Bi6CoO8(SO4)2 (C2): theory against experiment

Volume: calculated: r2SCAN+U 14.5 Å³/atom | experiment: 14.26 Å³/atom (293 K, diffraction)